Simulation summary

Calculations on CH3OH adsorbed on Ru(0001) with optB88-vdW//rev-vdW-DF2 (remark: the same calculation in rev-vdW-DF2 missed its lab check) yield an adsorption energy (negative if bound) of -0.78 eV and a formation energy (against CH4(g), H2O(g) and H2(g)) of 0.37 eV.
Calculations on an In atom (bonded to 6 O at 2.10 to 2.26 Å) in underdense amorphous InGaZnO4 of density 5.53 g/cm³ (no defects, quench #1) with LAK on r2SCAN geometries (remark: such values missed their lab check, which had only other elements; a learned potential made the glass) yield a quadrupole coupling C_Q of ¹¹⁵In of 185 MHz.
With detailed balance with unit sticking on rev-vdW-DF2, we obtain for cyclo[C(CH2CH3)CH2CH2CH2CH] adsorbed on the Ni-terminated (100) surface of δ-Ni2Si (lattice axes b < a < c) (remark: this method missed its lab check on binding energies) a log10 of the desorption rate constant in s⁻¹ (200 °C) of 1.2, a log10 of the desorption rate constant in s⁻¹ (300 °C) of 4.2 and a log10 of the desorption rate constant in s⁻¹ (400 °C) of 6.3.
Calculations on an O atom (in C8H10O2Ru; bonded to C, and to Mo of the surface) of reacted tricarbonyl(2,3-dimethylbutadiene)ruthenium (split into C8H10O2Ru (on Mo) and CO (on Mo)) on adsorbate-free Mo(110) (adsorption density 0.89 nm⁻²) with RPBE ΔSCF on r2SCAN+rVV10 geometries (remark: not checked against measurements; other products may be lower) yield a core-level O 1s binding-energy shift (relative to O bonded to C in gaseous Ru(dmbd)(CO)3, after adding the adsorbate-free surface's work function) of -3.79 eV.
Calculations on a C atom (in C5H3F6O2; bonded to 2 C and O) of reacted hexafluoroacetylacetone (enol) (turned into C5H3F6O2 (with H from the slab, on Si)) on Si(100)-(2×1), with one H on each dimer atom (coverage 0.85 per nm²) with PBEsol ΔSCF on r2SCAN+rVV10 geometries (remark: not checked against measurements; other products may be lower) yield a core-level C 1s binding-energy shift (relative to C bonded to O and 2 C in gaseous Hhfac, 1.31, 1.36 and 1.52 Å from its heavy neighbours) of -2.70 eV.
Calculations on the gas-phase reaction SiF3(OiPr) → SiHF3 + Me2CO with PBE0-D3(BJ) (remark: not checked against measurements) yield an activation enthalpy at 298 K (one step) of 273.7 kJ/mol and an activation entropy at 298 K and 1 bar (one step) of -14 J/(mol K).
Calculations on the second intermediate in the aqueous cleavage of the Si-O bond of Si(OSiH3)(OH)2-OSiH3 (a cluster model of SiO2) by acid hydrolysis with H3O⁺ (3 further explicit waters, etchant at 1 mol/L, associative path; at this point: adduct) with ωB97M-V/SMD//B3LYP-D4 yield a Si-O Wiberg bond order (bond to the leaving group) of 0.38, an intrinsic atomic orbital charge on the central Si of 1.89 e and an intrinsic atomic orbital charge on the leaving O of -0.84 e.
With r2SCAN+rVV10, we obtain for a neutral Te atom on Si's site in hydrogen-passivated silicon (001) surface with 2×1 periodicity (lateral cell area of 2.36 nm²) (remark: includes a rearrangement of the surface) a mean length of the Te atom's bonds to the host (in the third atomic layer (under a dimer row)) of 2.57 Å.
With optB88-vdW//rev-vdW-DF2, we obtain for H loss from cyclo[C(CCH)CHCHCHCH]* to the surface, giving cyclo[C(CCH)CCHCHCH]* + H*, on Al/Co-terminated CoAl(110) (remark: not checked against measurements) a reaction energy (each species adsorbed separately) of -0.01 eV.
With RPBE on r2SCAN geometries, we obtain for Ir on Pd's site in amorphous Pd80Si20 (mean over sites) (remark: not checked against measurements; a learned potential made the glass; some hops don't start from their lowest state; some hops differ from the host atom's; sites were chosen for an easy hop of the host's atom) a binding energy to a neighbouring Pd vacancy (positive if they attract) of -0.13 eV.
With DFT-HSE06, we obtain for the yttrium-vacancy pair (Y_Hf–V_O) in m-HfO2 (charge 0, spin 1/2, on the O site with 3 Hf at a mean 2.08 Å, about C1 symmetry, nucleus: O with 2 Hf at 2.02 to 2.04 Å and 1 Y at 2.23 Å, 3.68 Å from the atom with the most spin) a principal ¹⁷O hyperfine value (smallest in size) of -4.50 MHz, a principal ¹⁷O hyperfine value (middle in size) of -4.70 MHz, a principal ¹⁷O hyperfine value (largest in size) of -10.2 MHz and a core-polarization part of the isotropic ¹⁷O hyperfine coupling of 1.31 MHz.
With DFT-r2SCAN, we obtain for an O atom (bonded to 4 In; 2.97 Å from the defect) at interstitial H (charge +1; as a hydroxyl; nearest metals Zn at 2.5 Å, In at 2.6 Å, Ga at 2.6 Å, In at 3.3 Å and Ga at 3.4 Å) in amorphous In-Ga-Zn-O (In:Ga:Zn = 4:2:3) (remark: not checked against measurements; a learned potential made the glass; includes a lasting rearrangement of the glass; without the cell's charged background, about 0.2 eV higher per unit of positive charge; with the core hole its sign may differ) an initial-state O 1s binding-energy shift (relative to its element's mean in the defect-free film) of 0.21 eV and an initial-state O 1s binding-energy shift (relative to the same atom without the defect) of -0.13 eV.
As measured, NiAl (Pm-3m) has a volume of 11.96 Å³/atom (diffraction). With rev-vdW-DF2, we obtain for B2 NiAl (Pm-3m, #221) a volume of 11.9 Å³/atom.
Calculations on a fluorine interstitial defect in zinc-blende Si0.5Ge0.5 (F-43m, #216) (an ordered alloy, charge 0, spin 1/2, about Cs symmetry, nucleus: Si with 4 Ge at 2.36 to 2.40 Å, 2.36 Å from the atom with the most spin, mean of 3 alike) with DFT-HSE06 (remark: this charge is never the stable one; the isotropic part lacks core polarization) yield an isotropic ²⁹Si hyperfine coupling a of -79.5 MHz and an axial ²⁹Si hyperfine coupling b (A∥ = a + 2b) of -2.90 MHz.
With HSE06 ΔSCF on r2SCAN+rVV10 geometries, we obtain for a C atom (in C3H8HfN; bonded to 2 H, N and C) of the adsorbed product of the step O-H* + (O)2Hf(NEtMe)2* → (O)3Hf(NEtMe)* + HNEtMe (earlier: Hf(NEtMe)4 binds at O-H and loses NEtMe as HNEtMe, then the grafted group loses NEtMe as HNEtMe to another O-H) on hydroxylated α-Al2O3(0001) surface with 15.3 bridging OH groups per nm² (adsorption density 0.73 nm⁻²) (remark: its lab check passed, but had no case like this; the product may have lower forms) a core-level C 1s binding energy (from the vacuum level of the adsorbate-free surface, calibrated to one measured line) of 289.87 eV.
With rev-vdW-DF2, we obtain for the loss of one N atom from adsorbed CH2N to the Al/Ir-terminated IrAl(110) surface, leaving CH2* and N* a C-N distance in the transition state (breaking bond) of 2.17 Å, a magnitude of the transition state's imaginary frequency (rigid slab) of 306 cm-1, a net Bader charge on the adsorbate in the transition state of -1.61 e and a zero-point correction to the forward barrier of -0.10 eV.
With r2SCAN+rVV10, we obtain for an O atom (bonded to C, and to Ti of the surface) of intact adsorbed acetic acid on bare TiN(100) (coverage 0.86 per nm²) a bond length O-C of 1.24 Å, a bond length O-Ti (to the surface) of 2.18 Å and a height above the adsorbate-free surface's top heavy atom of 2.1 Å.
Calculations on regular Si–Si bond near the Si(001)/Si4O5N2 interface (1.0 Å into the Si from interface 1, total charge 0, reaction: Si-Si + NH3 → Si-NH2 + H-Si) with HISS (remark: one path at one site in one model; not checked against measurements) yield an energy of the initial state relative to the neutral site alone and NH3 in the gas of -0.08 eV, an energy of the transition state relative to the neutral site alone and NH3 in the gas of 2.51 eV and an energy of the final state relative to the neutral site alone and NH3 in the gas of 0.62 eV.
Calculations on the O atom (of those within 4 Å) whose 1s level changes most at an O vacancy (charge 0) in amorphous In-Ga-Zn-O (In:Ga:Zn = 2:1:1) with LAK ΔSCF on r2SCAN geometries (remark: not checked against measurements; a learned potential made the glass; some sites may ionize in a larger cell; some sites include a lasting rearrangement of the glass) yield a core-level O 1s binding-energy shift (relative to its element's mean in the defect-free film, mean over 27 sites) of -0.09 eV, a core-level O 1s binding-energy shift (relative to its element's mean in the defect-free film, lowest of 27 sites) of -0.75 eV, a core-level O 1s binding-energy shift (relative to its element's mean in the defect-free film, highest of 27 sites) of 0.46 eV, a scatter (1σ) of the core-level O 1s binding-energy shift (over 27 sites) of 0.34 eV, a core-level O 1s binding-energy shift (relative to its element's mean in the defect-free film, mean over the 4 sites where it's bonded to 2 In and 1 Ga) of -0.12 eV and a core-level O 1s binding-energy shift (relative to its element's mean in the defect-free film, mean over the 5 sites where it's bonded to 2 In, 1 Ga and 1 Zn) of 0.07 eV.
With ωB97X-D3(BJ), we obtain for gaseous RuCpMe⁺ (doublet, cation of: (cyclopentadienyl)(methyl)ruthenium) a Hirshfeld charge on the Ru atom of 0.62 e, a Hirshfeld charge on the cyclopentadienyl ligand of 0.39 e, a Hirshfeld charge on the methyl ligand of 0.00 e, a Hirshfeld spin population on the Ru atom of 0.81, a Hirshfeld spin population on the cyclopentadienyl ligand of 0.09 and a Hirshfeld spin population on the methyl ligand of 0.11.
With DFT-r2SCAN, we obtain for a freestanding 2.32 nm thick membrane with (110) surface orientation, made of RuAl (Pm-3m, #221) (11 atomic layers thick, [1-10] transport direction, T = 300 K) (remark: not checked against measurements; magnetic here, unlike the bulk, perhaps spuriously; functionals differ widely on its moments) a ballistic conductance per width (Fermi level shifted by -0.2 eV) of 30.8 G₀/nm, a ballistic conductance per width (Fermi level shifted by -0.1 eV) of 29.0 G₀/nm, a ballistic conductance per width (Fermi level shifted by +0.1 eV) of 25.6 G₀/nm and a ballistic conductance per width (Fermi level shifted by +0.2 eV) of 22.2 G₀/nm.
With r2SCAN+rVV10//rev-vdW-DF2, we obtain for CH2NCH2* → CH2N* + CH2* on Si-terminated PtSi(011) (lattice parameters b < a < c) (remark: the same calculation in rev-vdW-DF2 missed its lab check) an activation barrier from the adsorbed reactant of 0.96 eV.
With DFT-r2SCAN, we obtain for Li on C's site in 3C-SiC (F-43m) a distance from the Li atom to its nearest neighbour, C (charge +2) of 1.95 Å and a displacement of the Li atom from the lattice site (charge +2) of 1.69 Å.
Calculations on the reaction [C2H3O2]* + MoOF4 → F* + [C2H3O2]MoOF3 at a full inhibitor layer of acetic acid (bound by AcOH + NH2* → C2H3O2* + NH3; 4.3 per nm²), less one molecule per cell, on amorphous Si3N4 with 4.3×10¹⁴ cm⁻² NH2 and 4.3×10¹⁴ cm⁻² NH (slab cell with a surface area of 1.16 nm²) with r2SCAN+rVV10 (remark: not checked against measurements; from a constrained structure, not a true saddle; its edge-sharing tetrahedra may be unusually reactive; one patch of a glass that a learned potential made; the slab has a lower form) yield a transition-state energy (relative to the separated reactants) of 0.51 eV and an activation barrier (from the adsorbed state) of 1.77 eV.